Calculated properties

Crystal & Symmetry & Case & observed & Method & Calculated smallest direct gap [eV] \\
\hline
orthorhombic MgSnSiO$_{5}$ & Amm2 & +2.4% uniaxial strain along [001] & - & HSE06 & 4.264 \\
diamond (carbon) & - & - & smallest direct gap = 7.2 eV (diamond, 298 K) & PBE0@PBE & 7.651 \\
1T-HfSe2 & P-3m1 & at 1 GPa & HfSe2 (1T, P-3m1) at ambient pressure: smallest direct gap = 2.02 eV (reflectivity) & r2SCAN+D3(BJ) & 1.675 \\
h-BN & P63/mmc & -0.75% biaxial strain in the (0001) plane & BN (hexagonal layered, P63/mmc): smallest direct gap = 6.36 eV (film, 300 K, photocurrent excitation spectroscopy) & GLLB-SC & 6.458 \\
wurtzite gallium nitride & - & - & band gap = 3.4 eV (2H) & LDA & 1.745 \\
orthorhombic B$_{3}$PAs$_{2}$ & Imm2 & - & - & HSE06@PBE & 2.587 \\
hexagonal zinc sulfide & - & -0.75% biaxial strain in the (10-10) plane & unstrained ZnS (2H, P63mc): band gap = 3.91 eV (2 K, gap at Gamma) & HSE06@PBE & 3.499 \\
rocksalt magnesium oxide & - & -0.8% biaxial strain in the (001) plane & unstrained MgO (Fm-3m): band gap = 7.7 eV (approximate) & PBEsol & 4.509 \\
monoclinic ordered Ge$_{0.5}$Si$_{0.5}$O$_{2}$ & C2 & - & - & PBEsol+D3(BJ) & 4.511 \\
monoclinic HfO2 & P21/c & +4.5% biaxial strain in the (001) plane & unstrained HfO2 (monoclinic, P21/c): smallest direct gap = 5.61 eV (powder, 300 K, diffuse reflectance) & PBE0@PBE & 6.545 \\
orthorhombic BaCa$_{2}$Ti$_{3}$O$_{9}$ & Cmmm & at 6 GPa & - & LDA & 2.047 \\
InF3 & Pm-3m & - & InF3 (R-3c): band gap = 8.2 eV & HSE06@PBE & 6.432 \\
rhombohedral Zr$_{3}$Si$_{3}$N$_{8}$ & R$\bar{3}$m & on the lattice of Zr3Ge3N8 & - & HSE06@PBE & 2.842 \\
ordered Ba$_{0.5}$Sr$_{0.5}$HfO$_3$ & P4/mmm, no. 123 & [001], [110] shear strain component = +2.25% & - & PBEsol & 3.824 \\
KCl & P63/mmc & - & KCl (NaCl structure, Fm-3m): band gap = 8.5 eV (approximate value) & HSE06@PBE & 5.971 \\
ordered Hf$_{0.5}$Zr$_{0.5}$Se$_{2}$ & - & ultrathin sheet, -1.2% uniaxial strain in its plane, at right angles to a shortest lattice vector & - & PBEsol & 0.256 \\
rhombohedral LaBiAl$_{2}$O$_{6}$ & R32 & - & - & HSE06@PBE & 3.946 \\
beta-sodium disulfide & P6$_{3}$/mmc & +3% biaxial strain in the (0001) plane & - & HSE06@PBE & 2.420 \\
Ge2SSe3 & C2 & - & - & HSE06+D3(BJ) & 2.658 \\
rhombohedral CuGaO$_{2}$ (copper gallium oxide) & R$\bar{3}$m & on the lattice of CuInO2 & CuGaO2 (Pna21): optical gap = 1.47 eV (at an unstated temperature, by diffuse reflectance, on a powder) & r2SCAN & 0.926 \\
zinc-blende GaAs & F-43m & - & band gap = 1.42 eV (300 K, bulk) & LDA & 0.511 \\
orthorhombic ordered CdSe$_{0.5}$S$_{0.5}$ & Pmn2$_{1}$ & - & - & PBE & 0.658 \\
Ge2HfZrO6 & I4mm & at 6 GPa & - & PBEsol & 2.121 \\
monoclinic ordered Cd$_{0.75}$Zn$_{0.25}$Se & P2$_{1}$ & +0.5% uniaxial strain along [001] & - & HSE06@PBE & 1.554 \\
CsCl-type thallium iodide & Pm$\bar{3}$m & - & TlI (Cmcm): band gap = 2.8 eV & HSE06@PBE & 2.353 \\
tetragonal BaSrTi$_{2}$O$_{6}$ (BST50) & P4/mmm & on the lattice of BaSrHf2O6 & BaSrTi2O6 (alloy, Pm-3m): smallest direct gap = 3.96 eV (film, optical transmittance) & GLLB-SC & 3.494 \\
Zn2ZrTiO6 & C2/m & +1% biaxial strain in the (001) plane & - & HSEsol & 4.129 \\
trigonal ordered In$_{0.75}$Al$_{0.25}$N & P3m1 & - & - & GW (G0W0 from PBE) & 0.716 \\
monoclinic ordered Si$_{0.75}$Ge$_{0.25}$O$_{2}$ & C2 & - & - & PBEsol & 4.600 \\
monoclinic Ge$_{4}$SSe$_{2}$Te & Pm & +1.5% biaxial strain in the (001) plane & - & HSE06 & 1.260 \\
tetragonal SiWO$_{5}$ & I4mm & - & - & PBE & 1.721 \\
rhombohedral AlGaO$_{3}$ & R3c & +3.6% biaxial strain in the (0001) plane & AlGaO3 (alloy, R-3c): band gap = 6.45 eV (film, XPS energy-loss onset) & GW (G0W0 from PBEsol) & 5.550 \\